{"compound": "alpha-quartz GeO2", "space_group": "P3121", "system": "+3% biaxial strain in the (0001) plane, other dimensions held", "lab value": "unstrained GeO2 (P3121): highest zone-centre phonon = 960 cm⁻¹ (Raman)", "method": "SG4", "remark": "without LO-TO splitting", "highest phonon wavenumber at q = 0 (without LO–TO splitting) [cm⁻¹]": 914}
{"compound": "NbAg2Au", "space_group": "I4/mmm", "method": "r²SCAN", "formation energy per atom [eV/atom]": 0.27}